[GAM] LaScO3 in P63/mmc: theoretical min. direct gap = 3.345 eV; vs expt.: LaScO3 (Pnma): band gap 6.0 eV (onset of optical conductivity)
[GW (G₀W₀@HSE06)] Sn₂RbCsO₃ in R3̄m, at 3 GPa: theoretical min. direct gap = 2.063 eV
[HISS+SOC] ZrS₃ in P2₁/m, +3% uniaxial strain along [010], other dimensions held: theoretical min. direct gap = 2.604 eV; vs expt.: unstrained ZrS3 (ZrSe3 type, P21/m): smallest direct gap 2.57 eV (single crystal, E perpendicular to b, optical absorption)
[HSE] Sc₂CuLiSe₄ in I4̄2m, +5.4% shear strain between [100] and [001]: theoretical min. direct gap = 2.628 eV